Computed values

Calculations on FeLuMo2O8 (P1, triclinic) with PBE+U yield a magnetic moment of 0.42 μB/atom.
Calculations on ordered Sn0.3Si0.7 (I-4m2, tetragonal) with r²SCAN yield a formation energy of 0.14 eV/atom.
With PBE, we obtain for omega-phase titanium (under biaxial strain of -1.6% in the (11-20) plane) a lowest optical phonon at the zone centre (negative if imaginary) of 140.7 cm⁻¹.
With PBEsol, we obtain for rock-salt SiC (Fm-3m) (+3% biaxial strain in the (001) plane) (remark: without LO-TO splitting) a highest zone-center phonon of 572 cm-1. As measured, unstrained SiC (3C (zinc blende), F-43m) has a highest zone-centre phonon of 797.5 cm⁻¹ (292 K, FTIR reflectance).
With PBE, we obtain for Cu2O4PbTi (I-4m2, tetragonal) (at 10 gigapascals) (remark: doubtful) a density of states within about 0.2 eV of the Fermi level of 0.268 states/eV per atom.
Calculations on CuPt-type GaSb0.5As0.5 with LDA yield a volume of 25.0 Å³/atom.
With optB88-vdW, we obtain for Ag2Na (Fd-3m, cubic) (at 2.5 gigapascals) a density of states within about 0.2 eV of the Fermi level of 0.272 states/eV per atom.
Calculations on Ba2NbO6Sb (P4/mmm, tetragonal) with PBEsol yield a formation energy of -2.55 eV/atom.
With PET-OMat-S (machine-learned potential), we obtain for Al5P2As3 (Cm) a formation energy of -0.54 eV/atom.
Calculations on ordered LiZn0.5Cd0.5P (P-4m2, tetragonal) with PBE+D3 yield a calculated smallest direct gap of 0.930 eV.
With Stillinger-Weber (force field), we obtain for ordered Zn0.5Hg0.5S0.75Se0.25 (R3m, rhombohedral) a lowest optical phonon at the zone centre (negative if imaginary) of 40.21 cm⁻¹.
Calculations on B2 CoAl (Pm-3m) (at 10 GPa) with PBE yield a volume of 11.0 Å³/atom.
With PBE, we obtain for ordered In0.4Ga0.4Al0.2P (R3m, rhombohedral) (at 1 gigapascals) a change in volume of -1.397 %.
Calculations on Au3GaSbZn3 (R3m, rhombohedral) with PBE yield a density of states within about 0.2 eV of the Fermi level of 0.322 states/eV per atom.
Calculations on copper antimony ditelluride (Pnma, orthorhombic) with PBE+D3(BJ) yield a calculated smallest direct gap of 0.597 eV.
With PET-OMAD-S (machine-learned potential), we obtain for CrB-type molybdenum monoboride a volume of 10.2 Å³/atom. As measured, MoB (I41/amd) has a volume of 10.23 Å³/atom (diffraction).